DFT results

Compound; Symmetry; Case; Theory; Theoretical smallest direct gap [eV]; observed
orthorhombic ordered Sn0.25Ge0.75O2; Immm; uniaxial [010] strain of +0.8%; PBEsol; 1.141; -
trigonal W3MoS2Se6; P3m1; -; LDA (VWN); 0.688; -
rhombohedral ordered Ge0.1Si0.9; R3m; uniaxial [0001] strain of +1.6%; GFN1-xTB (tight binding); 1.037; -
ordered SnS0.75Se0.25; -; two-dimensional (2D) nanosheet; HSE06; 1.606; -
orthorhombic GeSi2; Imm2; -; PBE0@PBE; 2.281; -
CaI2 (calcium diiodide); -; two-dimensional (2D) nanosheet; HSE06; 5.684; -
wurtzite-stannite MgCu2SiSe4; -; under uniaxial strain of -4.5% in the [100] direction, other dimensions fixed; LDA; 0.834; -
hexagonal BN (boron nitride); P-6m2; (0001) biaxial strain, ε∥ = +3%, ε⊥ = 0; rev-vdW-DF2; 4.164; BN (hexagonal layered, P63/mmc): smallest direct gap 6.36 eV (film, 300 K, photocurrent excitation spectroscopy)
monoclinic Al2B3N5; C2; ε_biax = +3% in the (001) plane; GLLB-SC; 6.183; -
Mo4SSe6Te; Pm; +4.5% uniaxial strain along [010], other dimensions held; HSE06@PBE; 1.536; -
monoclinic indium(II) selenide; -; -; AM05; 0.972; InSe (hexagonal layered): smallest direct gap 1.4 eV
tetragonal PbF2 (plumbous fluoride); P41212; -; HSE06@PBE; 5.571; PbF2 (cubic, Fm-3m): band gap 5.0 eV
Pb2ZrTiO6; R3m; -; r2SCAN; 3.174; -
rhombohedral InAlO3; R3c; -; GW (G₀W₀@PBE); 4.106; -
monoclinic SnGe2O6; C2; ε_biax = +2% in the (010) plane; GW (G₀W₀@PBE); 4.805; -
RuAs2; Pnnm; on the lattice of RuP2; PBE; 0.986; -
orthorhombic ordered Ge0.25Si0.75O2; Immm; -; HSE06; 5.788; -
LiSbS2; R-3m; +2% uniaxial strain along [11-20], other dimensions held; PBEsol+D3; 0.810; -
orthorhombic MgGeN2; Pna21; +3% uniaxial strain along [010], other dimensions held; HSE06@PBE; 3.797; MgGeN2 (Pna21): band gap 4.28 eV (film, optical transmittance)
Cs2PbO3; Cmcm; +1% biaxial strain in the (001) plane; PBEsol; 1.554; -
cubic HfPtSi; F-43m; ε_biax = -1% in the (110) plane; GW (G₀W₀@PBE); 2.514; -
In3Ga2AlN6; P3m1; -; PBE0@PBE; 1.960; -
SnSb2S2Te2; -; two-dimensional (2D) nanosheet, biaxial strain ε∥ = +4%; HSE06@PBE; 0.664; -
orthorhombic Mg2SnS4; Pnma; under uniaxial strain of +2.4% in the [010] direction, other dimensions fixed; LDA; 1.764; unstrained Mg2SnS4 (orthorhombic, Pnma): band gap 2.05 eV (approximate)